First-principles data

At the DFT-PBE level, face-centered cubic Pd shows an elastic modulus C44 of 63.81 GPa, a ν_VRH of 0.381, an aggregate compressional wave velocity V_P of 4.426 km/s, a transverse elastic wave velocity in the polycrystal of 1.938 km/s and a Debye temperature (elastic) of 262.5 K. Experimentally, it has a C44 of 71.2 GPa (0 K, low-temperature limit), a Poisson's ratio of 0.39 (fcc), a longitudinal speed of sound of 4540 m/s, or 4.54 km/s (fcc, 293 K), a transverse speed of sound of 1900 m/s, or 1.9 km/s (fcc) and a Debye temperature of 283 K (fcc, 0 K, calorimetric). At the Stillinger-Weber (force field) level, zinc-blende CdS in F-43m (-1.5% strain applied along the [001] axis) shows an atomic volume of 24.7 Å3/atom. Measurements on unstrained CdS (F-43m) find a volume of 24.81 Å³/atom (diffraction). At the DFT-HSE06 level, YNaS2 in R-3m shows a calculated VBM–CBM gap of 3.32 eV. In experiments on YNaS2 (R-3m), the band gap is 4.01 eV (doped, band edge in photoluminescence excitation). At the DFT (LDA) level, AlMn in Pm-3m shows an atomic volume of 12.0 Å3/atom. According to PET-OMat-S (machine-learned potential), SnZnHg3Pt3 in Pmm2 has a formation enthalpy of -0.01 eV per atom. According to DFT-PBEsol, SnGeSi2O8 in I-4m2 (remark: without LO-TO splitting) has a highest-frequency Γ mode without LO–TO splitting of 1046 cm⁻¹. According to DFT-PBE, AuNaCl2 in P4/mmm has a lowest zone-centre optic mode frequency (negative when imaginary) of 43.41 cm⁻¹. According to DFT-PBEsol, Ge2BiSbS5 in Cm has a crystallographic density D_x of 5.093 g/cm^3, an average nearest-neighbor distance of 2.550 Å, a lattice parameter a of 12.24 Å, a b-axis length of 5.447 Å, a lattice parameter c of 8.617 Å and a lattice angle β of the conventional cell of 133.7 °. According to EAM (force field), Ag3Au in Cmmm (shear strain of +1.2% between the [010] and [100] directions) has a strain energy per atom of 0.379 meV/atom and a tangential stress of 0.602 GPa. At the DFT-PBE level, LaCo6Ni6B6 in R-3m shows a maximum spin magnetic moment on a single atom of 0.150 Bohr magnetons. According to DFT-r2SCAN, wurtzite ZnTe in P63mc has an atomic volume of 28.4 Å3/atom. As measured, it has a volume of 27.59 Å³/atom (diffraction). According to DFT-PBE, ZrCoNiSi2 in I-4m2 has a formation enthalpy of -0.78 eV per atom. According to DFT-PBEsol, ZnCdMg2O4 in C2/m has a calculated E_g (direct) of 1.317 eV. According to Vashishta (force field), SiO2 in P6222 (+0.5% uniaxial strain along [0001]) has an atomic volume of 13.3 Å3/atom. In experiments on unstrained SiO2 (P6222), the volume is 13.23 Å³/atom (diffraction). At the SevenNet-l3i5 (machine-learned potential) level, cubic antiperovskite SnCa3O (shear strain of +3.6% between the [001] and [110] directions) shows a strain energy per atom of 3.284 meV/atom and a tangential stress of 1.284 GPa. According to DFT (LDA), CuAu-I ordered In0.5Ga0.5As in P-4m2 has an atomic volume of 24.7 Å3/atom. At the DFT-r2SCAN level, rock-salt TaC (at p = 3 GPa) shows a density of states within about 0.2 eV of the Fermi energy of 0.298 states/eV per atom and an average v_F of 10.13 10⁵ m/s. According to DFT-PBE, Sb2FeGaO6 in R3 (biaxially strained by -2% in the (0001) plane) has a net spin moment of 0.50 μB per atom. At the MACE-MPA-0 (machine-learned potential) level, CdTi4P4S in I4/mmm (at 16 GPa) shows an atomic volume of 16.2 Å3/atom. According to PET-OMAD-S (machine-learned potential), ordered AlAs0.5P0.5 in P-4m2 (+3% strain applied along the [001] axis) has an atomic volume of 21.8 Å3/atom. According to PET-OMat-S (machine-learned potential), HgCdSeTe in P3m1 (remark: without LO-TO splitting) has a highest-frequency Γ mode without LO–TO splitting of 148 cm⁻¹. According to DFT-r2SCAN, ordered Zr0.5Ti0.5S2 in R-3m has a lattice parameter a of 4.650 Å, a lattice parameter c of 17.37 Å, a crystallographic density D_x of 4.094 g/cm^3 and an average nearest-neighbor distance of 2.498 Å. At the DFT-PBE level, PdCo2 in P-3m1 (+0.75% strain applied along the [0001] axis) shows a net spin moment of 1.26 μB per atom. According to DFT-PBE, WC in Fm-3m has a transverse elastic wave velocity in the polycrystal of 3.289 km/s and a Debye temperature (elastic) of 499.2 K. Measurements on WC (P-6m2) find a transverse speed of sound of 4.3 km/s (ceramic, hot-pressed, 2.8 wt% W2C, about 1% porosity). Measurements on WC (hexagonal, P-6m2) find a Debye temperature of 493 K (calorimetric, computed per mole of metal atoms only, low-temperature specific heat). At the DFT-PBE level, ZnCdHfGeO6 in R3 (+2.25% biaxial strain in the (0001) plane) shows an atomic volume of 11.7 Å3/atom. According to DFT-r2SCAN, defect chalcopyrite In2CdTe4 in I-4 has an atomic volume of 36.4 Å3/atom. Measurements on In2CdTe4 (I-4) find a volume of 34.10 Å³/atom (diffraction). At the revPBE level, L12 MnPt3 (NSP calculation) shows a density of states within about 0.4 eV of the Fermi energy of 1.989 states/eV per atom. According to DFT-PBEsol, a sheet of MoSe2 (+1% uniaxial strain in its plane, at right angles to a shortest lattice vector) has an ionization potential of 5.38 eV. At the PET-OMat-S (machine-learned potential) level, FeLi2O3 in C2/m (under biaxial strain of +2% in the (001) plane, other dimensions fixed) shows a strain energy per atom of 6.119 meV/atom and an average in-plane normal stress (+ tensile, − compressive) of 5.201 GPa. According to LAK, ordered Ga0.25Al0.75N in P3m1 (+1.6% strain applied along the [0001] axis) has an atomic volume of 10.9 Å3/atom. According to r²SCAN0, Na2WO4 in Fd-3m has a calculated E_g (direct) of 7.890 eV. According to DFT-r2SCAN, Nb5ZrN6 in R32 has a lattice parameter a of 5.200 Å, a lattice parameter c of 16.70 Å, a crystallographic density D_x of 8.149 g/cm^3 and an average nearest-neighbor distance of 2.200 Å.